Formula & Symmetry & Case & Theory & Volume per atom [Å3/atom] & experiment \\
\hline
Mg5ZnTe6 & P-31m & +2% uniaxial strain along [0001] & r2SCAN meta-GGA & 26.2 & - \\
Sn3CSi2 & Imm2 & - & HSE06 hybrid DFT & 24.5 & - \\
delafossite AgInO$_2$ & R-3m, rhombohedral & - & rSCAN & 14.8 & volume 14.63 Å³/atom (diffraction) \\
CdZn$_6$Te$_7$ & R3m, rhombohedral & - & MACE-MPA-0 (machine-learned potential) & 30.8 & - \\